Simulation summary

## Sr2Li2SiGe in No. 99
MACE-MPA-0 (machine-learned potential) results
volume per atom: 25 Å³/atom

## Fe2Si (diiron silicide) in No. 164, +0.5% biaxial strain in the (0001) plane
PBEsol results
volume per atom: 10 Å³/atom

## Ni5Au in No. 123
r2SCAN results
volume per atom: 12 Å³/atom

## ZnSiO3 (zinc metasilicate) in No. 38
MACE-MPA-0+D3(BJ) (machine-learned potential) results
volume per atom: 13 Å³/atom
experiment: ZnSiO3 (C2/c): volume = 11.05 Å³/atom (diffraction)

## HfHgSe2 in No. 156
PBEsol results
volume per atom: 27 Å³/atom

## Ca3Mg3Ag5Au in Cm
HSE06 results
volume per atom: 23 Å³/atom

## Ba3HfZrTiO9 in No. 156, +2% biaxial strain in the (0001) plane
vdW-DF2 results
volume per atom: 15 Å³/atom

## Pb2CdSnTe4 in P2/m
LDA results
volume per atom: 30 Å³/atom

## wurtzite manganese(II) oxide
PBEsol results
remark: not the ground state
volume per atom: 13 Å³/atom
experiment: volume = 13.26 Å³/atom (diffraction)

## W2NiAl3 in No. 166
PBEsol results
volume per atom: 14 Å³/atom

## Pd2Cu3 in C2/m
AM05 results
volume per atom: 13 Å³/atom

## Ag3TeSe3Br in No. 160
r2SCAN results
volume per atom: 29 Å³/atom

## CuInBi in No. 186
HSE06 results
volume per atom: 24 Å³/atom

## PbGaAlS4 in No. 125
PET-OMAD-S (machine-learned potential) results
volume per atom: 23 Å³/atom

## MgSc2ZrO in No. 123
r2SCAN results
volume per atom: 18 Å³/atom

## MgMoN2 in P63/mmc, at 6 GPa
LDA results
volume per atom: 9 Å³/atom
experiment: MgMoN2 (P63/mmc) at ambient pressure: volume = 9.68 Å³/atom (298 K, diffraction)